First-principles data

## GeAsTe (space group Pnna, no. 52)
r²SCAN+rVV10 results
Bader volume averaged over Ge sites: 19.4 Å3
Bader volume averaged over As sites: 29.1 Å3
Bader volume averaged over Te sites: 39.9 Å3

## CaMg6Ag4 (space group P-6m2, no. 187)
DFT-r2SCAN results
free-carrier plasma frequency: 5.45 eV
square root of the mean-square Fermi velocity: 7.38 ×10⁵ m/s
electrical resistivity times electron MFP: 13.1 ×10⁻¹⁶ Ω m²
minimum plasma energy ħω_p: 4.64 eV
max. plasma freq.: 6.79 eV
best-axis ρλ: 9.34 ×10⁻¹⁶ Ω m²

## CaYAgSe3 (space group P21/m)
DFT-r2SCAN results
m*_DOS (electrons): 0.56 mₑ
effective density of states in the conduction band at 300 K: 1.1e+19 cm⁻³
energy distance from the lowest conduction band to the next: 0.36 eV
hole effective mass m_h*: 0.81 mₑ
valence-band density-of-states effective mass: 1.8 mₑ
effective density of states in the valence band at 300 K: 6e+19 cm⁻³

## Cs3Ge2BO7 (space group C2/c)
DFT-r2SCAN results
shortest B–O bond length: 1.48 Å
shortest Ge–O bond length: 1.71 Å
shortest Cs–O bond length: 3.01 Å

## Hf4ZrPd (space group P4/mmm)
DFT-r2SCAN results
number of electrons outside the atoms per formula unit: 0.32

## cubic Sr2MgMoO6
DFT-r2SCAN results
Mo 4d orbital occupancy per atom: 3.3
centroid of the occupied Mo 4d PDOS (E_VBM = 0): -4.40 eV
O 2p orbital occupancy per atom: 5.1
centroid of the occupied O 2p PDOS (E_VBM = 0): -2.17 eV

## LaSiF (space group Cmcm)
DFT-r2SCAN results
remark: metallic, and in good metals electrons carry most of the heat
bulk-to-shear modulus ratio: 1.69
longitudinal acoustic velocity: 5.56 km/s
transverse acoustic velocity: 3.20 km/s
average speed of sound: 3.55 km/s
Debye temperature θ_D: 394 K
minimum lattice thermal conductivity κ_min: 0.92 W/(m K)

## GaC3H7S2 (space group P-1, no. 2)
r²SCAN+rVV10 results
V_zz(Ga): -17.4 ×10²¹ V/m²
EFG asymmetry (Ga): 0.28
Ga quadrupolar coupling constant C_Q (absolute value): 71.9 MHz
highest NQR transition frequency for Ga: 36.4 MHz

## Ba2HfO4 (space group Pbam, no. 55)
DFT-HSE06 results
calculated E_g (direct): 4.46 eV
calculated E_g (with SOC): 4.40 eV
calculated direct gap E_g,dir with spin-orbit coupling included: 4.45 eV

## Fr2B2S5 (space group Cmcm, no. 63)
r²SCAN+rVV10 results
hole effective mass along the b axis: 0.93 mₑ
effective mass of holes in the a direction: 1.3 mₑ
m*_h,∥c: 5.2 mₑ

## Y2ScGaO (space group P4/mmm, no. 123)
DFT-r2SCAN results
Ga 4p orbital occupancy per atom: 2.6
normalized first moment of the occupied Ga 4p projected density of states about E_F: -2.12 eV
O 2p orbital occupancy per atom: 4.9
normalized first moment of the occupied O 2p projected density of states about E_F: -6.85 eV

## C5H9Cl5MoNO2 (space group P21, no. 4)
r²SCAN+rVV10 results
calculated VBM–CBM gap: 1.80 eV

## CoIr2Ge4 (space group C2/m, no. 12)
DFT-r2SCAN results
ρλ along the worst axis: 29.9 ×10⁻¹⁶ Ω m²

## FrMgCoF6 (space group Imma)
r²SCAN+U results
effective mass of holes in the a direction: 7.2 mₑ
hole effective mass along the b axis: 20 mₑ
m*_h,∥c: 49 mₑ

## La5As4Se (space group Immm, no. 71)
r²SCAN+rVV10 results
La-5d N(E_F) per eV per La atom: 0.35
La-4f N(E_F) per eV per La atom: 0.045
As-4s N(E_F) per eV per As atom: 0.001
As-4p N(E_F) per eV per As atom: 0.059
Se-4p N(E_F) per eV per Se atom: 0.030

## RbHfH2Cl8 (space group P-1, no. 2)
r²SCAN+rVV10 results
formation enthalpy: -1.47 eV atom⁻¹

## TaV4Fe5 (space group P4/mmm)
DFT-r2SCAN results
CIE 1976 lightness: 75
CIELAB red-green coordinate a*: 3
b* coordinate in CIELAB colour space: -3
colour coordinate C* (CIELAB): 4

## LuCrPoO6 (space group P-31c)
r²SCAN shifted to the HSE06 gap results
refractive index in the long-wavelength limit: 2.53
ε_∞: 6.40
optical constant n at 589 nm: 3.56
static electronic birefringence: 0.621
birefringence Δn at 589 nm: 1.835
direct optical absorption onset E_onset at 1 μm⁻¹: 1.97 eV

## CaYZnAl (space group F-43m)
DFT-r2SCAN results
Re ε_r at 633 nm wavelength: 4.2
Im(ε) at 633 nm: 19

## C20H28MgNa2O26 (space group C2/m, no. 12)
r²SCAN+rVV10 results
band gap pressure coefficient: -282 meV/GPa
calculated slope of E_g versus the natural logarithm of volume: 5.23 eV
calculated dE_g^dir/d ln V: 5.25 eV
bulk modulus B: 18.5 GPa

## NiPd4AlAs (space group P4/mmm)
DFT-r2SCAN results
As 4s orbital occupancy per atom: 1.6
normalized first moment of the occupied As 4s projected density of states about E_F: -12.27 eV
As 4p orbital occupancy per atom: 3.5
normalized first moment of the occupied As 4p projected density of states about E_F: -4.71 eV

## La3As2Se (space group Immm, no. 71)
r²SCAN+rVV10 results
Im ε_inter at ħω = 3 eV: 5.8
Im ε_inter at ħω = 5 eV: 8.3

## Y2TaRu5Si2 (space group P4/mbm, no. 127)
DFT-r2SCAN results
mean net atomic charge of Y from Bader analysis: 1.68 e
mean net atomic charge of Ta from Bader analysis: 1.24 e
mean net atomic charge of Ru from Bader analysis: -1.10 e
mean net atomic charge of Si from Bader analysis: 0.45 e

## PbTe (space group Cm)
r²SCAN+rVV10 results
average volume per atom: 35.2 A^3/atom
measured: PbTe (Fm-3m): volume = 33.61 Å³/atom (298 K, diffraction)